| Crystal | Symmetry | Case | expt. | Method | Remark | Result |
|---|---|---|---|---|---|---|
| Y-Co-Ni compound YCo3Ni2 | Cmmm | - | - | revPBE | - | near-Fermi-level density of states (DOS, window half-width ≈ 0.4 eV) 1.290 states/eV per atom; spin polarization near EF -63.24 %; maximum spin magnetic moment on a single atom 1.527 Bohr magnetons |
| Hf-Zn-Co-Ga compound Hf3Zn2CoGa3 | P-6 | - | - | DFT-PBEsol | - | near-Fermi-level density of states (DOS, window half-width ≈ 0.4 eV) 0.478 states/eV per atom |
| cobalt nickel boride Co3NiB2 | Cmmm | - | - | DFT-PBEsol | - | near-Fermi-level density of states (DOS, window half-width ≈ 0.4 eV) 0.979 states/eV per atom; spin polarization near EF -42.32 %; maximum spin magnetic moment on a single atom 0.981 Bohr magnetons |
| ThCr2Si2-type barium iron arsenide | - | - | - | DFT (LDA) | doubtful | near-Fermi-level density of states (DOS, window half-width ≈ 0.4 eV) 0.800 states/eV per atom |
| platinum | Fm-3m | Zn at a substitutional site, 1 in 27 | - | DFT (LDA) | - | near-Fermi-level density of states (DOS, window half-width ≈ 0.4 eV) 1.365 states/eV per atom |
| Ti-Mo compound TiMo | Pm-3m | - | - | WC | - | near-Fermi-level density of states (DOS, window half-width ≈ 0.4 eV) 1.433 states/eV per atom |
| Pt-Pd compound PtPd2 | I4/mmm | neutral vacancy on the Pd sublattice, 27-atom cell | - | DFT-PBE | doubtful | near-Fermi-level density of states (DOS, window half-width ≈ 0.4 eV) 1.559 states/eV per atom |
| Ag | Fm-3m | - | plasma energy 9.01 eV (Drude fit by eye to infrared optical constants) | revPBE | - | near-Fermi-level density of states (DOS, window half-width ≈ 0.4 eV) 0.289 states/eV per atom; intraband plasma frequency ωp (isotropic average) 8.960 eV; mean ρ0 × λ over crystal directions 8.885 10⁻¹⁶ Ω m² |
| titanium tantalum niobium oxide TiTaNbO6 | C2/m | neutral Ta on the Ti site, 36-atom cell | - | DFT-PBEsol | - | near-Fermi-level density of states (DOS, window half-width ≈ 0.4 eV) 0.270 states/eV per atom |
| C2SiV | P3m1 | Si-site Ga (site 2 of 2), 1 in 8 | - | DFT-PBE | doubtful: the average over energy may be far from the value at the Fermi level itself, and can even change the other way | near-Fermi-level density of states (DOS, window half-width ≈ 0.4 eV) 0.434 states/eV per atom |
| BaCClHf | R3m | - | - | DFT-PBEsol | - | near-Fermi-level density of states (DOS, window half-width ≈ 0.4 eV) 0.358 states/eV per atom |
| Cd3SSe2 | P-3m1 | S-site As, 1 in 4 | - | optB88-vdW | doubtful | near-Fermi-level density of states (DOS, window half-width ≈ 0.4 eV) 0.263 states/eV per atom |
| elemental ruthenium | Fm-3m | neutral N in an interstitial position, 27-atom cell | - | DFT-PBEsol | - | near-Fermi-level density of states (DOS, window half-width ≈ 0.4 eV) 0.948 states/eV per atom |
| LaSc2S3 | Immm | - | - | WC | - | near-Fermi-level density of states (DOS, window half-width ≈ 0.4 eV) 0.558 states/eV per atom |
| breithauptite (NiSb) | P63/mmc | Fe substituting for Ni, 25% Fe | - | RPBE | - | near-Fermi-level density of states (DOS, window half-width ≈ 0.4 eV) 0.737 states/eV per atom |
| niobium titanium oxide NbTi3O8 | Cmmm | neutral vacancy on the Ti sublattice (site 2 of 2), 24-atom cell | - | DFT-PBEsol | - | near-Fermi-level density of states (DOS, window half-width ≈ 0.4 eV) 0.511 states/eV per atom |
| Mg-Hg compound Mg5Hg3 | P6_3/mcm | neutral vacancy on the Hg sublattice, 32-atom cell | - | LAK | - | near-Fermi-level density of states (DOS, window half-width ≈ 0.4 eV) 0.293 states/eV per atom |
| NbSe2Te2W | P-6m2 | Se-site P, 1 in 8 | - | DFT (LDA) | doubtful | near-Fermi-level density of states (DOS, window half-width ≈ 0.4 eV) 0.570 states/eV per atom |
| Sc-Ru compound ScRu2 | P6_3/mmc | Sc-site Ti, 25% Ti | - | DFT (r2SCAN) | doubtful: the average over energy may be far from the value at the Fermi level itself, and can even change the other way | near-Fermi-level density of states (DOS, window half-width ≈ 0.4 eV) 1.005 states/eV per atom |
| Bi2CCa3Ti | P-6m2 | Bi-site S, 1 in 8 | - | DFT-PBEsol | - | near-Fermi-level density of states (DOS, window half-width ≈ 0.4 eV) 0.680 states/eV per atom |
| hafnium zirconium nitride HfZr5N6 | P-1 | Zr-site Ti (site 2 of 3), 1 in 10 | - | DFT (r2SCAN) | - | near-Fermi-level density of states (DOS, window half-width ≈ 0.4 eV) 0.333 states/eV per atom |
| RuAl2 | P4/mmm | - | - | DFT-PBE | - | near-Fermi-level density of states (DOS, window half-width ≈ 0.4 eV) 0.365 states/eV per atom |
| tantalum molybdenum sulfide TaMoS4 | P-6m2 | - | - | DFT (r2SCAN) | doubtful | near-Fermi-level density of states (DOS, window half-width ≈ 0.4 eV) 0.328 states/eV per atom |
| Ti3VAl2C2 | P3m1 | Hf substituting for Ti (site 3 of 3), 1 in 12 | - | r²SCAN+rVV10 | - | near-Fermi-level density of states (DOS, window half-width ≈ 0.4 eV) 0.411 states/eV per atom |
| palladium diselenide | Pa-3 | Se-site As, 12.5% As | - | PW91 | - | near-Fermi-level density of states (DOS, window half-width ≈ 0.4 eV) 0.533 states/eV per atom |
| yttrium nickel boride YNi4B | P6/mmm | Y-site Sc (18-fold site), 25% Sc | - | DFT (r2SCAN) | - | near-Fermi-level density of states (DOS, window half-width ≈ 0.4 eV) 0.535 states/eV per atom |
| C2N2Nb3Ta5 | Pm | - | - | DFT (LDA) | - | near-Fermi-level density of states (DOS, window half-width ≈ 0.4 eV) 0.388 states/eV per atom |
| NbPS | Immm | neutral P self-interstitial, 30-atom cell | - | AM05 | - | near-Fermi-level density of states (DOS, window half-width ≈ 0.4 eV) 0.445 states/eV per atom |
| hafnium indium carbide MAX phase | P6_3/mmc | neutral vacancy on the C sublattice, 32-atom cell | - | DFT (LDA) | - | near-Fermi-level density of states (DOS, window half-width ≈ 0.4 eV) 0.350 states/eV per atom |
| hafnium titanium selenide Hf2TiSe6 | P-3m1 | Ti-site Nb, 1 in 4 | - | DFT-PBE | - | near-Fermi-level density of states (DOS, window half-width ≈ 0.4 eV) 0.221 states/eV per atom |
| Nb2CS2 | - | sheet | - | DFT (LDA) | - | near-Fermi-level density of states (DOS, window half-width ≈ 0.4 eV) 0.310 states/eV per atom |
| PtTe2 | P-3m1 | - | - | DFT-PBEsol | - | near-Fermi-level density of states (DOS, window half-width ≈ 0.4 eV) 0.399 states/eV per atom |